Simulation summary

r²SCAN predicts that ScAlN₂ [R3̄m] (uniaxial strain ∥ [112̄0]: -0.8%) has a lattice constant c of 14.79 Å, a density of 4.232 g/cm³, a mean distance to the nearest neighbour of 2.105 Å, a shortest distance from Al to its first shell of neighbours of 2.074 Å, a longest distance from Al to its first shell of neighbours of 2.098 Å and a mean transverse strain of 0.174 %. WC predicts that NaSbS₂ [Pm] has a volume of 23.1 Å³ per atom. Experiment gives NaSbS2 (P-1) a volume of 23.95 Å³/atom (diffraction). PBEsol predicts that K2SeCl4 [I4/mmm] (remark: without LO-TO splitting) has a top optical phonon of 263 cm⁻¹. r²SCAN+SOC predicts that NiCuIn₄ [P4/mmm] (at p = 3 GPa) has a volume of 19.4 Å³ per atom. HSE06 predicts that SnHfO₃ [R3m] has an energy of formation of -2.54 eV per atom. SCAN gives HfPtS₃Te [P3m1] (remark: doubtful: it includes the strain energy of another functional's geometry) an energy of formation of -0.90 eV per atom. GFN1-xTB (tight binding) gives Ga₅P₃AsSb [R3m] a volume of 24.0 Å³ per atom. PBEsol gives ScGa₂ [P6/mmm] (remark: doubtful) a volume of 17.2 Å³ per atom. In experiments on ScGa2 (Imma), the volume is 18.06 Å³/atom (diffraction). HSE06 gives Ti₆PdIn [Pm3̄] a computed band gap of 0.00 eV. HSE06+D3(BJ) predicts that InSiTe2S [C2] (at 2 GPa) has a computed band gap of 0.78 eV. PET-OMat-S (machine-learned potential) predicts that SrIn2P2 [R-3m] (on the lattice of CaIn2P2) has a lowest optical phonon at the zone centre (negative if imaginary) of 59.47 cm⁻¹. N12 gives LaLuScAg₃ [I4/mmm] (remark: doubtful: it includes the strain energy of another functional's geometry) an energy of formation of -0.20 eV per atom.